According to r2SCAN, aluminum-site vanadium in AlN (1/36 substitution) has a lattice constant a of 3.114 angstrom, a c-axis length of 4.981 angstrom, a mean dopant-site bond length (CN = 4) of 1.976 angstrom and a change in cell volume per atom of 0.473 %.

At the r2SCAN level, molybdenum-site vanadium in wolframite-type MgMoO<sub>4</sub> in P2/c, No. 13 (1/4 substitution) shows a lattice constant a of 4.642 angstrom, a unit-cell edge length b of 5.687 angstrom, a c-axis length of 4.878 angstrom, a mean dopant-site bond length (CN = 4) of 1.790 angstrom and a change in cell volume per atom of -1.186 %.

At the PBEsol level, triclinic Mn<sub>3</sub>AlTe<sub>6</sub> in P1, No. 1 shows a lattice constant a of 3.940 angstrom, a unit-cell edge length b of 6.846 angstrom and a c-axis length of 9.630 angstrom.

At the r2SCAN+D3(BJ) level, the point defect P<sub>Te</sub> (next to 3 Sb) in trigonal BiSb<sub>2</sub>Te<sub>3</sub> in P-3m1, No. 164 (1/18 substitution) shows a lattice constant a of 4.315 angstrom, a c-axis length of 24.08 angstrom, a mean dopant-site bond length (CN = 3) of 2.648 angstrom and a change in cell volume per atom of -1.829 %.

At the r2SCAN level, Cd6S4SeTe in P3m1 shows a lattice constant a of 4.271 angstrom and a c-axis length of 20.91 angstrom.

According to PBEsol, tetragonal UAsS in P4/nmm, No. 129 has a lattice constant a of 3.800 angstrom, a c-axis length of 7.929 angstrom, a crystallographic density D<sub>x</sub> of 10.01 g/cm^3, a mean NN distance of 2.721 angstrom and a shortest interatomic contact of 2.687 angstrom. In the lab, it shows a = 3.884, c = 8.176 Å (X-ray powder diffraction) and a density of 9.326 g/cm³ (PbFCl type, X-ray diffraction).

According to r2SCAN, rhombohedral SrSnF<sub>6</sub> in R-3, No. 148 has a lattice constant a of 6.160 angstrom and a c-axis length of 15.17 angstrom.

According to r2SCAN, Pt3BSi8P6 in P1 (close pair) has a lattice constant a of 8.332 angstrom, a unit-cell edge length b of 9.119 angstrom, a c-axis length of 9.488 angstrom and a minimum distance between the two boron atoms of 3.180 angstrom.

According to r2SCAN, cubic In<sub>7</sub>Te in Fm-3m, No. 225 has a lattice constant a of 9.617 angstrom.

At the r2SCAN level, the point defect Cl<sub>Se</sub> (next to 6 Pb) in rhombohedral Pb<sub>3</sub>Sn<sub>2</sub>Se<sub>2</sub>Te<sub>3</sub> in R3m, No. 160 (25% Cl substitution) shows a lattice constant a of 4.517 angstrom, a c-axis length of 54.35 angstrom, a mean dopant-site bond length (CN = 6) of 3.215 angstrom and a change in cell volume per atom of 1.181 %.

According to rVV10, orthorhombic PNF<sub>2</sub> in Cmc2<sub>1</sub>, No. 36 has a lattice constant a of 8.458 angstrom, a unit-cell edge length b of 5.206 angstrom and a c-axis length of 4.964 angstrom. As measured, it has a = 8.69, b = 5.38, c = 4.86 Å (217 K, X-ray fibre diffraction, on the paper's own axes).

At the r2SCAN level, monoclinic GaAl<sub>5</sub>As<sub>3</sub>Sb<sub>3</sub> in Pm, No. 6 shows a lattice constant a of 7.259 angstrom, a unit-cell edge length b of 4.187 angstrom and a c-axis length of 10.24 angstrom.

According to r2SCAN, tetragonal Sc<sub>3</sub>ZrGa<sub>12</sub> in P4/mmm, No. 123 has a lattice constant a of 4.077 angstrom and a c-axis length of 16.32 angstrom.

At the r2SCAN level, triclinic Cs<sub>2</sub>GeSe<sub>4</sub> in P-1, No. 2 shows a lattice constant a of 7.747 angstrom, a unit-cell edge length b of 8.657 angstrom and a c-axis length of 9.807 angstrom.

At the r2SCAN level, monoclinic ScIn<sub>6</sub>AlN<sub>8</sub> in C2/m, No. 12 shows a lattice constant a of 21.19 angstrom, a unit-cell edge length b of 3.232 angstrom and a c-axis length of 5.597 angstrom.

According to r2SCAN, tetragonal FeCoPdNi in P4mm, No. 99 has a lattice constant a of 2.586 angstrom and a c-axis length of 7.288 angstrom.